Task: estimate the LDA result for BiSbS3 (C2/m).
Answer: cell volume per atom 23.1 Å3/atom

Q: What does PBEsol give for ordered SrTe0.75Se0.25 (Pm-3m, No. 221)?
A: The cell volume per atom is 34.7 Å3/atom.

Task: estimate the PBEsol result for TaC (P63mc, No. 186) (remark: doubtful: the average over energy may be far from the value at the Fermi level itself, and can even change the other way).
Answer: N(E) within ~0.2 eV of EF 0.364 states/eV per atom

Task: estimate the PET-OMat-S (machine-learned potential) result for an ordered Sc0.5In0.25Al0.25N(11-20) slab (R-3m, No. 166) (4.7 Å film).
Answer: surface energy per unit area 2.24 J m-2

Q: What does LAK give for a sheet of Sn4S5Se3 (Pm) (1 layer) (remark: doubtful)?
A: The CBM depth below vacuum is 4.99 eV.

Q: What does PBE give for ordered In2Si0.5Ge1.5O7 (R-3m, No. 166)?
A: The lattice parameter a is 6.956 Å and the cell length c is 16.80 Å.

Q: What does LDA give for a two-dimensional crystal of romarchite (SnO) (2 layers)?
A: The theoretical band gap is 0.82 eV.
In experiments on SnO (P4/nmm), the optical gap is 4.2 eV (nanostructure, 1 layer, electron energy-loss onset).

Task: estimate the PET-OMat-S (machine-learned potential) result for the neutral As vacancy (VAs) (next to 3 Ga and 1 In) in In4Ga2P3As3 (Cm, No. 8) (36-atom cell, from the pure elements).
Answer: E_f 2.44 eV

Q: What does PBE give for a LaNiZnSi(100) slab (Cmmm, No. 65) (4.2 Å film) (remark: doubtful)?
A: The N(E) within ~0.2 eV of EF is 0.483 states/eV per atom.

Q: What does rev-vdW-DF2 give for a two-dimensional crystal of MnFeCl4 (C2/m, No. 12) (1 layer)?
A: The net magnetic moment μ is 1.50 Bohr magnetons per atom.

Task: estimate the rSCAN result for an α-PbO2-type GeO2(100) slab (8.8 Å film).
Answer: CBM depth below vacuum 6.77 eV

Task: estimate the PBEsol result for a Mg2LaTaO6(11-20) slab (R-3, No. 148) (11.1 Å film).
Answer: CBM depth below vacuum 2.00 eV

Task: estimate the rSCAN result for a neutral Ag-on-Se antisite (AgSe) in ordered Ag2S0.5Se0.5 (Amm2, No. 38) (24-atom cell) (remark: doubtful).
Answer: total magnetic moment per cell 0.406 μB and maximum site-projected spin moment 0.028 μB

Q: What does SCAN give for Sn2Si4C3Ge3 (P3m1, No. 156)?
A: The N(E) within ~0.4 eV of EF is 0.093 states/eV per atom.

Task: estimate the PBE result for ScNbO4 (C2/c, No. 15) (remark: doubtful).
Answer: hole effective mass (harmonic mean over directions) 2.449 m_0

Q: What does RPBE give for the (010) face of frohbergite (FeTe2) (15.6 Å film) (remark: doubtful)?
A: The density of states at the Fermi energy is 0.502 states/eV per atom.